Simulation summary

## alpha-KrF$_{2}$
HSE06 results
calculated VBM–CBM gap: 4.89 eV

## Li2TiMoO6 [R3]
r²SCANh results
calculated VBM–CBM gap: 3.86 eV

## tetragonal ZnGa$_{2}$SiAs$_{4}$ [No. 82]
HSE06 results
calculated VBM–CBM gap: 1.37 eV

## orthorhombic ZnInON [No. 29]
HSE06 results
calculated VBM–CBM gap: 1.34 eV

## trigonal BaSn$_{2}$S$_{2}$ [No. 164]
HSE06 results
calculated VBM–CBM gap: 0.00 eV

## rhombohedral LiTaO$_{3}$ [No. 167]
HSE06 results
calculated VBM–CBM gap: 4.84 eV
observed: LiTaO3 (R3c): band gap = 4.7 eV

## trigonal LiInS$_{2}$ [No. 156]
HSE06 results
calculated VBM–CBM gap: 3.21 eV
observed: LiInS2 (Pna21): band gap = 3.56 eV (295 K, optical transmittance)

## monoclinic CsRh$_{5}$S$_{8}$ [No. 12]
HSE06 results
calculated VBM–CBM gap: 1.39 eV

## tetragonal Hf$_{2}$ZrMoO [No. 123]
PBEsol results
calculated VBM–CBM gap: 0.00 eV

## tetragonal Os$_{2}$GaGe$_{2}$ [No. 116]
r2SCAN results
calculated VBM–CBM gap: 0.00 eV

## tetragonal ordered Ga$_{0.25}$Al$_{0.75}$As [No. 121]
HSE06 results
calculated VBM–CBM gap: 2.10 eV
observed: Ga0.25Al0.75As (alloy, F-43m): band gap = 2.0 eV (300 K, indirect, Schottky barrier photoresponse)

## KSiH3 [P21/m]
HSE06 results
calculated VBM–CBM gap: 2.75 eV

## rhombohedral TlYS$_{2}$ [No. 166]
HSE06 results
calculated VBM–CBM gap: 2.06 eV

## hexagonal PbTiO$_{3}$ [No. 186]
r²SCANh results
calculated VBM–CBM gap: 3.30 eV

## monoclinic Na$_{2}$GaAlSn$_{4}$ [No. 4]
HSE06 results
calculated VBM–CBM gap: 0.81 eV

## tetragonal BaCd$_{4}$Se$_{2}$S$_{3}$ [No. 115]
HSE06 results
calculated VBM–CBM gap: 2.17 eV

## monoclinic GeSi$_{2}$O$_{6}$ [No. 5]
HSE06 results
calculated VBM–CBM gap: 6.12 eV

## triclinic LiIn$_{3}$AlGeSb$_{3}$ [No. 1]
r2SCAN results
calculated VBM–CBM gap: 0.44 eV

## orthorhombic K$_{2}$ReN$_{3}$ [No. 63]
HSE06 results
calculated VBM–CBM gap: 1.41 eV

## cubic InIr$_{2}$S$_{4}$ [No. 227]
HSE06 results
calculated VBM–CBM gap: 0.00 eV

## Zr3SnO8 [Pmmm]
HSE06 results
calculated VBM–CBM gap: 4.12 eV

## hexagonal MgAg$_{3}$ [No. 194]
r2SCAN results
calculated VBM–CBM gap: 0.00 eV

## chalcopyrite MgSnSb$_{2}$
HSE06 results
calculated VBM–CBM gap: 0.98 eV

## monoclinic ZnAl$_{2}$ZrN$_{4}$ [No. 7]
r2SCAN results
calculated VBM–CBM gap: 3.37 eV